{"compound": "Al2NP", "space_group": "P3m1, No. 156", "system": "P = 1.5 GPa", "method": "HSE06 hybrid DFT", "atomic volume [A^3/atom]": 14.7}
{"compound": "In4NP3", "space_group": "P3m1, No. 156", "method": "r2SCAN+SOC", "atomic volume [A^3/atom]": 23.1}
{"compound": "GaIn2Ag3Pd3Pt3", "space_group": "Cmm2, No. 35", "method": "r2SCAN meta-GGA", "atomic volume [A^3/atom]": 16.3}
{"compound": "magnesium scandium gold silicide (MgScAu2Si2)", "space_group": "P-6m2, No. 187", "method": "HSE06 hybrid DFT", "atomic volume [A^3/atom]": 17.5}
{"compound": "Sc2SbSe", "space_group": "R-3m", "method": "DFT (PBEsol)", "atomic volume [A^3/atom]": 22.0}
{"compound": "ScFeGa5", "space_group": "P4/mmm", "method": "DFT (PBEsol)", "atomic volume [A^3/atom]": 15.6}
{"compound": "Cu2AgAsTe4", "space_group": "I-42m, No. 121", "method": "HSE06 hybrid DFT", "atomic volume [A^3/atom]": 28.2}
{"compound": "BaAl2O4", "space_group": "Ama2", "method": "AM05", "atomic volume [A^3/atom]": 15.0, "measured": "BaAl2O4 (P6322): volume = 14.82 Å³/atom (diffraction)"}
{"compound": "Sn2Zn2Cu4Se7S", "space_group": "P1, No. 1", "system": "P = 1.5 GPa", "method": "DFT (PBEsol)", "atomic volume [A^3/atom]": 21.7}
{"compound": "ZrTaW8 intermetallic", "space_group": "P-1, No. 2", "method": "DFT (PBEsol)", "atomic volume [A^3/atom]": 16.2}
{"compound": "Zr3PdAu5Al3", "space_group": "Imm2", "method": "r2SCAN+rVV10", "atomic volume [A^3/atom]": 17.6}
{"compound": "sodium lithium zirconium fluoride (NaLiZrF6)", "space_group": "P312, No. 149", "method": "PET-MAD-S 1.6 (machine-learned potential)", "atomic volume [A^3/atom]": 13.2}
{"compound": "cesium lithium thorium oxide (Cs2Li2ThO4)", "space_group": "C2/m, No. 12", "method": "DFT-LDA", "atomic volume [A^3/atom]": 16.4}
{"compound": "Al4InSbAs4", "space_group": "R3m, No. 160", "system": "+1% isotropic strain within the (11-20) plane", "method": "DFT (PBEsol)", "atomic volume [A^3/atom]": 25.4}
{"compound": "TiPt6Pd intermetallic", "space_group": "P4/mmm, No. 123", "system": "P = 15 GPa", "method": "r2SCAN meta-GGA", "atomic volume [A^3/atom]": 14.3}
{"compound": "ZrNbWAl9 intermetallic", "space_group": "Fmm2, No. 42", "method": "PET-OMAD-S (machine-learned potential)", "atomic volume [A^3/atom]": 15.8}
{"compound": "Zn5Cu4 intermetallic", "space_group": "I4/mmm, No. 139", "method": "r2SCAN meta-GGA", "atomic volume [A^3/atom]": 12.6}
{"compound": "Mo2CSi", "space_group": "Pmn21", "method": "HSE06 hybrid DFT", "atomic volume [A^3/atom]": 12.6}
{"compound": "sodium aluminum hafnium oxide (NaAlHf2O6)", "space_group": "R3, No. 146", "method": "DFT-LDA", "atomic volume [A^3/atom]": 10.9}
{"compound": "Ca3BN3", "space_group": "P4/mmm, No. 123", "method": "DFT (PBEsol)", "atomic volume [A^3/atom]": 14.3, "measured": "volume = 14.78 Å³/atom (diffraction)"}
{"compound": "CaCu2Ag2 intermetallic", "space_group": "I4/mmm, No. 139", "method": "optB88-vdW", "atomic volume [A^3/atom]": 19.2}
{"compound": "SrBi2O4", "space_group": "C2/m", "system": "+1.5% biaxial strain in the (100) plane", "method": "PET-OMAD-S+D3(BJ) (machine-learned potential)", "atomic volume [A^3/atom]": 16.8}
{"compound": "Zn3Sn3Sb4P2", "space_group": "Cm", "method": "MACE-MPA-0 (machine-learned potential)", "atomic volume [A^3/atom]": 28.7}
{"compound": "Sn2Pb2SeTe3", "space_group": "R3m, No. 160", "method": "DFT (PBEsol)", "atomic volume [A^3/atom]": 30.9}